Ni2ScSbO6 (R3): theory against experiment

Highest zone-center phonon (calculated without LO-TO splitting): measured: 723 cm⁻¹ (polycrystal, unpolarised Raman) | calculated: PBEsol+U 686 cm⁻¹; r2SCAN+U 708 cm⁻¹
Lattice constant c: measured: 14.012 Å (trigonal corundum-related Ni3TeO6 type, 295 K, hexagonal setting, X-ray powder diffraction); 14.008 Å (powder, 20 K, synchrotron X-ray diffraction); 14.014 Å (powder, 300 K, synchrotron X-ray diffraction); 14.001 Å (100 K, neutron powder diffraction) | calculated: PBE+U 14.19 Å; DFT-r2SCAN 14.06 Å
Lattice constant a: measured: 5.164 Å (100 K, neutron powder diffraction) | calculated: DFT-r2SCAN 5.163 Å; PBE+U 5.225 Å
Curie-Weiss temperature: measured: -120 K (from the magnetic susceptibility, on a powder) | calculated: r2SCAN+U -63 K